DFT results

Task: estimate the PBE0@PBE result for Ge$_{3}$N$_{8}$Si$_{3}$ (P$\bar{6}$) (+3% [0001] uniaxial strain, lateral dimensions fixed).
Answer: calculated bandgap energy 5.06 eV

Q: What does PBE+D3(BJ) give for MoS$_{2}$Se$_{2}$Ta (P$\bar{6}$m2) (-2.4% (0001) biaxial strain)?
A: The ε$_{⊥}$ (normal to the (0001) plane) is 0.779 %.

Q: What does PET-OMAD-S (machine-learned potential) give for B2 PtTi (Pm$\bar{3}$m)?
A: The mean atomic volume is 15.4 Å^3/atom.
Experiment gives it a volume of 16.26 Å³/atom (diffraction).

Task: estimate the LAK result for CdMnTe2 (Pmmm).
Answer: highest spin magnetic moment among all atomic sites 4.323 μB

Q: What does PET-OMAD-S (machine-learned potential) give for CuAlTe2 (P3m1) (-1% biaxial strain in the (0001) plane)?
A: The mean atomic volume is 26.7 Å^3/atom.

Q: What does LDA give for a sheet of BiSbSe3?
A: The calculated smallest valence-to-conduction band gap at the same k-point is 0.839 eV.

Task: estimate the PBE+D3(BJ) result for PtSb$_{2}$ (P$\bar{3}$m1).
Answer: mean atomic volume 22.9 Å^3/atom
Measurements on PtSb2 (Pa-3) find a volume of 22.28 Å³/atom (diffraction).

Task: estimate the PBEsol result for Rb$_{4}$Se$_{4}$Zr (P$\bar{4}$3m) (+2% (110) biaxial strain).
Answer: average electron effective mass 0.44 m_0